[DFT-r2SCAN] SrCu4As2 (R-3m), -1% biaxial strain in the (0001) plane: lattice constant a = 4.120 Å, lattice constant c = 23.77 Å, density = 7.009 g/cm³, mean distance to the nearest neighbour = 2.535 Å, shortest distance from As to its first shell of neighbours = 2.434 Å, longest distance from As to its first shell of neighbours = 3.132 Å; vs experiment: unstrained SrCu4As2 (R-3m): a = 4.203, c = 23.452 Å (diffraction)
[rev-vdW-DF2] SnGe3Se4 (Pm), under uniaxial strain of +1% in the [100] direction: lattice constant a = 4.481 Å, lattice constant b = 3.941 Å, lattice constant c = 11.16 Å, density = 5.498 g/cm³, mean distance to the nearest neighbour = 2.616 Å, shortest distance from Sn to its first shell of neighbours = 2.783 Å
[DFT-PBEsol] FePb2TaO6 (Fm-3m): lattice constant a = 7.986 Å, density = 9.744 g/cm³, mean distance to the nearest neighbour = 2.154 Å
[DFT (LDA)] ZrHfSi2 (Pmmm): lattice constant a = 3.811 Å, lattice constant b = 3.828 Å, lattice constant c = 4.607 Å, density = 8.052 g/cm³, mean distance to the nearest neighbour = 2.701 Å
[DFT-PBEsol] CuIn4 (C2/m), P = 6 GPa: lattice constant a = 5.743 Å, lattice constant b = 3.105 Å, lattice constant c = 11.76 Å, density = 8.515 g/cm³, mean distance to the nearest neighbour = 2.801 Å, shortest distance from Cu to its first shell of neighbours = 2.649 Å
[DFT-PBEsol] InAlSb2 (P-4m2), (110) in-plane biaxial strain of +2%: lattice constant a = 4.485 Å, lattice constant c = 6.450 Å, density = 4.935 g/cm³, mean distance to the nearest neighbour = 2.734 Å, shortest distance from In to its first shell of neighbours = 2.823 Å, longest distance from In to its first shell of neighbours = 2.823 Å
[DFT-r2SCAN] Au3Cu3Sn2 (Amm2), under uniaxial strain of -4.5% in the [010] direction: lattice constant a = 4.313 Å, lattice constant b = 5.887 Å, lattice constant c = 10.65 Å, density = 12.52 g/cm³, mean distance to the nearest neighbour = 2.664 Å, shortest distance from Sn to its first shell of neighbours = 2.750 Å
[DFT-PBE] TiPdSi2 (Pmn2_1), (001) in-plane biaxial strain of -4.5%: lattice constant a = 3.740 Å, lattice constant b = 5.609 Å, lattice constant c = 5.336 Å, density = 6.245 g/cm³, mean distance to the nearest neighbour = 2.471 Å, shortest distance from Ti to its first shell of neighbours = 2.522 Å
[rev-vdW-DF2] Pt3Se4Te2 (P3m1), (0001) in-plane biaxial strain of -2%: lattice constant a = 3.814 Å, lattice constant c = 15.52 Å, density = 9.820 g/cm³, mean distance to the nearest neighbour = 2.579 Å, shortest distance from Te to its first shell of neighbours = 2.642 Å, longest distance from Te to its first shell of neighbours = 2.648 Å
[DFT-PBE] TaMo3As4 (P-6m2): lattice constant a = 6.750 Å, lattice constant c = 3.383 Å, density = 9.562 g/cm³, mean distance to the nearest neighbour = 2.575 Å, shortest distance from Ta to its first shell of neighbours = 2.605 Å, longest distance from Ta to its first shell of neighbours = 2.605 Å
[DFT-PBEsol] cubic perovskite strontium manganite: lattice constant a = 3.773 Å, density = 5.889 g/cm³, mean distance to the nearest neighbour = 2.043 Å; vs experiment: a = 3.799 Å (polycrystal, 95.8% dense, 170 K, X-ray diffraction)
[DFT-PBE] Ba2Mn2Sb3Bi (I4mm), (001) in-plane biaxial strain of -3%: lattice constant a = 4.357 Å, lattice constant c = 25.49 Å, density = 6.582 g/cm³, mean distance to the nearest neighbour = 3.031 Å, shortest distance from Sb to its first shell of neighbours = 2.719 Å, longest distance from Sb to its first shell of neighbours = 3.577 Å
[DFT-PBEsol] CoCuGeSi (Pmc2_1), under uniaxial strain of +1.2% in the [010] direction: lattice constant a = 3.392 Å, lattice constant b = 5.799 Å, lattice constant c = 5.280 Å, density = 7.136 g/cm³, mean distance to the nearest neighbour = 2.309 Å, shortest distance from Ge to its first shell of neighbours = 2.336 Å
[DFT-r2SCAN] GeSc2Se2Te2 (I-4m2): lattice constant a = 5.672 Å, lattice constant c = 11.58 Å, density = 5.133 g/cm³, mean distance to the nearest neighbour = 2.797 Å, shortest distance from Te to its first shell of neighbours = 2.836 Å, longest distance from Te to its first shell of neighbours = 2.941 Å
[DFT-PBEsol] InGaAl2Sb4 (Amm2): lattice constant a = 4.418 Å, lattice constant b = 8.841 Å, lattice constant c = 12.45 Å, density = 4.954 g/cm³, mean distance to the nearest neighbour = 2.677 Å
[DFT-PBEsol] ScGaAl2O6 (R3), +0.5% uniaxial strain along [0001]: lattice constant a = 4.974 Å, lattice constant c = 13.31 Å, density = 4.623 g/cm³, mean distance to the nearest neighbour = 1.901 Å, shortest distance from Ga to its first shell of neighbours = 1.949 Å, longest distance from Ga to its first shell of neighbours = 2.078 Å